Calculated properties

## Hf2ZrTiO8 [I-42m], neutral Zr-on-Hf antisite, 24-atom cell
PBE0 results
calculated largest eigenvalue gap in the neighborhood of the Fermi level: 5.784 eV
calculated E_LUMO − E_HOMO: 5.784 eV

## indium aluminum gallium nitride In3Al5GaN9 [Cm], close pair
HSE06@PBE results
calculated largest eigenvalue gap in the neighborhood of the Fermi level: 1.583 eV
calculated E_LUMO − E_HOMO: 1.583 eV

## HfSiO4 (hafnium silicate) [I-4m2], neutral oxygen vacancy, under +1% of biaxial strain in the (001) plane (on the ordered crystal's own axes), 24-atom cell
PBE0@PBE results
calculated largest eigenvalue gap in the neighborhood of the Fermi level: 5.334 eV
calculated E_LUMO − E_HOMO: 5.334 eV
measured: undoped HfSiO4 (amorphous): band gap = 6.0 eV

## chalcopyrite ZnSiP2 [I-42d]
DFT-PBE results
calculated largest eigenvalue gap in the neighborhood of the Fermi level: 1.357 eV
calculated E_LUMO − E_HOMO: 1.357 eV
measured: band gap = 2.1 eV (chalcopyrite, earlier experiments on single crystals)

## vacancy-ordered double perovskite cesium hexabromostannate, selenium at the bromine position, 4.17% Se
DFT-PBEsol results
calculated largest eigenvalue gap in the neighborhood of the Fermi level: 0.567 eV
calculated E_LUMO − E_HOMO: 0.000 eV

## SnS2 (tin disulfide) [I41/amd], bismuth at the tin position, 1 in 8
MS2 results
calculated largest eigenvalue gap in the neighborhood of the Fermi level: 0.706 eV
calculated E_LUMO − E_HOMO: 0.000 eV
measured: undoped SnS2 (2H polytype, hexagonal layered, P-3m1): band gap = 2.48 eV (single crystal, 0 K, FTIR optical absorption)

## InGa3Al2P2As4 [P1], neutral phosphorus-on-arsenic antisite (site 4 of 8), 24-atom cell
PBE+D3 results
calculated largest eigenvalue gap in the neighborhood of the Fermi level: 1.045 eV
calculated E_LUMO − E_HOMO: 1.045 eV

## yttrium aluminum oxide YAl3O6 [C2/m]
HSE06@PBE results
calculated largest eigenvalue gap in the neighborhood of the Fermi level: 6.110 eV
calculated E_LUMO − E_HOMO: 6.110 eV

## ordered WSe1.5Te0.5 [P3m1], neutral tungsten-on-tellurium antisite, 24-atom cell
rev-vdW-DF2 results
calculated largest eigenvalue gap in the neighborhood of the Fermi level: 0.303 eV
calculated E_LUMO − E_HOMO: 0.000 eV

## indium gallium aluminum oxide In2GaAlO6 [P-6m2]
DFT (LDA) results
calculated largest eigenvalue gap in the neighborhood of the Fermi level: 1.431 eV
calculated E_LUMO − E_HOMO: 1.431 eV

## lanthanum bismuth iodide LaBiI6, neutral bismuth vacancy in a sheet, 32-atom cell
hybrid DFT (HSE06) results
calculated largest eigenvalue gap in the neighborhood of the Fermi level: 1.789 eV
calculated E_LUMO − E_HOMO: 1.729 eV
total magnetization of the cell: 3 Bohr magnetons
largest local magnetic moment (spin contribution): 0.334 Bohr magnetons

## ordered MgSe0.25Te0.75 [P-4m2], phosphorus at the selenium position, 1 in 4
HSE06@PBE results
calculated largest eigenvalue gap in the neighborhood of the Fermi level: 1.954 eV
calculated E_LUMO − E_HOMO: 0.956 eV
total magnetization of the cell: 1 Bohr magnetons
largest local magnetic moment (spin contribution): 0.198 Bohr magnetons

## yttrium tantalum niobium oxide Y2TaNbO8 [C2], zirconium at the yttrium position (site 2 of 2), 1 in 4
DFT-PBE results
calculated largest eigenvalue gap in the neighborhood of the Fermi level: 3.172 eV
calculated E_LUMO − E_HOMO: 0.062 eV

## ordered Ga0.25Al0.75N [P3m1], zinc at the gallium position, 1 in 4
DFT (LDA) results
calculated largest eigenvalue gap in the neighborhood of the Fermi level: 3.161 eV
calculated E_LUMO − E_HOMO: 0.000 eV
measured: Ga0.25Al0.75N (alloy, wurtzite, P63mc): band gap = 5.25 eV (film, 300 K, deep-UV photoluminescence)

## MgGe2Br6 [P-3m1], antimony at the germanium position, 1 in 8
PBE0 results
calculated largest eigenvalue gap in the neighborhood of the Fermi level: 2.508 eV
calculated E_LUMO − E_HOMO: 0.000 eV

## magnesium zinc oxide Mg5ZnO6 [Cmmm], bismuth at the magnesium position (site 2 of 3), 1 in 10
DFT (r2SCAN) results
calculated largest eigenvalue gap in the neighborhood of the Fermi level: 2.487 eV
calculated E_LUMO − E_HOMO: 0.000 eV

## InGa3Se2S2 [P3m1]
PBE+D3(BJ) results
calculated largest eigenvalue gap in the neighborhood of the Fermi level: 0.748 eV
calculated E_LUMO − E_HOMO: 0.748 eV

## HfS2, sheet
DFT-PBE results
calculated largest eigenvalue gap in the neighborhood of the Fermi level: 1.239 eV
calculated E_LUMO − E_HOMO: 1.239 eV

## Lu4S5O [C2], As substituting for S (site 3 of 3), 20% As
AM05 results
calculated largest eigenvalue gap in the neighborhood of the Fermi level: 0.961 eV
calculated E_LUMO − E_HOMO: 0.000 eV

## YSc4N5 [Immm], neutral N vacancy (site 2 of 3), 30-atom cell
optB88-vdW results
calculated largest eigenvalue gap in the neighborhood of the Fermi level: 0.538 eV
calculated E_LUMO − E_HOMO: 0.000 eV

## ordered Sn0.75Ge0.25O2 [Pmmm], bismuth at the tin position (site 3 of 3), 1 in 6
B3LYP results
calculated largest eigenvalue gap in the neighborhood of the Fermi level: 1.250 eV
calculated E_LUMO − E_HOMO: 0.000 eV

## BaSrTi2O6 [Pm]
hybrid DFT (HSE06) results
calculated largest eigenvalue gap in the neighborhood of the Fermi level: 3.466 eV
calculated E_LUMO − E_HOMO: 3.466 eV
measured: Ba0.5Sr0.5TiO3 (alloy, Pm-3m): optical gap = 3.05 eV (film, spin-coated at 5500 rpm on Si(100), annealed 850 C, reflectance Tauc plot)

## inverse spinel magnesium gallate [Imma]
r2SCAN+rVV10 results
calculated largest eigenvalue gap in the neighborhood of the Fermi level: 3.338 eV
calculated E_LUMO − E_HOMO: 3.338 eV

## ZrS2 (zirconium disulfide) [P21/c]
DFT-PBE results
calculated largest eigenvalue gap in the neighborhood of the Fermi level: 0.568 eV
calculated E_LUMO − E_HOMO: 0.568 eV
measured: ZrS2 (1T, P-3m1): band gap = 1.68 eV

## Cd3Hg3Se2Te4 [P1], neutral selenium vacancy (site 1 of 2), 24-atom cell
hybrid DFT (HSE06) results
calculated largest eigenvalue gap in the neighborhood of the Fermi level: 1.071 eV
calculated E_LUMO − E_HOMO: 1.071 eV

## WO3 (tungsten trioxide) [Cmmm], neutral copper interstitial, under +0.75% of biaxial strain in the (110) plane, 32-atom cell
r2SCAN0 results
calculated largest eigenvalue gap in the neighborhood of the Fermi level: 0.870 eV
calculated E_LUMO − E_HOMO: 0.000 eV
total magnetization of the cell: 1 Bohr magnetons
largest local magnetic moment (spin contribution): 0.190 Bohr magnetons
measured: undoped WO3 (P21/c): band gap = 2.72 eV

## SiO2 (silica) [Cm]
HSE06@PBE results
calculated largest eigenvalue gap in the neighborhood of the Fermi level: 7.301 eV
calculated E_LUMO − E_HOMO: 7.301 eV
measured: SiO2 (phase not stated): band gap = 9.0 eV (indirect)

## cubic perovskite barium stannate, neutral tin vacancy, 40-atom cell
RPBE results
remark: doubtful: the moment doesn't fit the electron count, so bands are partly filled on this k-mesh
calculated largest eigenvalue gap in the neighborhood of the Fermi level: 2.084 eV
calculated E_LUMO − E_HOMO: 0.000 eV
measured: undoped BaSnO3 (cubic perovskite, Pm-3m): band gap = 2.99 eV (single crystal, 300 K, optical absorption)

## orthorhombic lead(II) oxide, neutral oxygen vacancy, 32-atom cell
HSE06@PBE results
calculated largest eigenvalue gap in the neighborhood of the Fermi level: 1.596 eV
calculated E_LUMO − E_HOMO: 0.980 eV
measured: undoped PbO (orthorhombic beta, Pbcm): band gap = 2.5 eV

## PAsO4 [Pnma]
HSE06@PBE results
calculated largest eigenvalue gap in the neighborhood of the Fermi level: 6.493 eV
calculated E_LUMO − E_HOMO: 6.493 eV

## barium strontium molybdenum oxide Ba3SrMo4O16 [P1]
HSE06@PBE results
calculated largest eigenvalue gap in the neighborhood of the Fermi level: 5.835 eV
calculated E_LUMO − E_HOMO: 5.835 eV

## GeSiO4 [Cmmm]
HSE06@PBE results
calculated largest eigenvalue gap in the neighborhood of the Fermi level: 5.187 eV
calculated E_LUMO − E_HOMO: 5.187 eV